Computed values

Calculations on SiGe3C4 (P-43m) (+2% uniaxial strain along [001]) with PBEsol yield a static dielectric constant ε0 of 11.0. With LDA, we obtain for BaCaF2Cl2 (P4mm) (-0.8% uniaxial strain along [001]) a static dielectric constant ε0 of 10.9. With PBE, we obtain for cubic MgO (Fm-3m) (ε_biax = -1.2% in the (001) plane) a static dielectric constant ε0 of 10.4. Measurements on unstrained MgO (Fm-3m) find a static permittivity of 9.8 (at 10 GHz). With PBE, we obtain for trigonal ordered In0.5Al0.5N (P3m1) (6 GPa) (remark: doubtful) a static dielectric constant ε0 of 10.7. Calculations on 8H-ZnS (P63mc) (+4.5% uniaxial strain along [0001], other dimensions held) with PBE yield a static dielectric constant ε0 of 10.1. Experiment gives unstrained ZnS (phase not stated) a static permittivity of 8.7 (polycrystal, static (0 Hz)). With PBEsol, we obtain for NaCl-type SrO a static dielectric constant ε0 of 19.2. Experiment gives it a static permittivity of 13.3 (273 K, dielectric measurement at 2 MHz). With PBEsol, we obtain for monoclinic SnGaScMgN4 (Pm) (remark: doubtful) a static dielectric constant ε0 of 11.8. Calculations on tetragonal ordered Ge2.5Si0.5N4 (I-4) with r2SCAN yield a static dielectric constant ε0 of 10.6.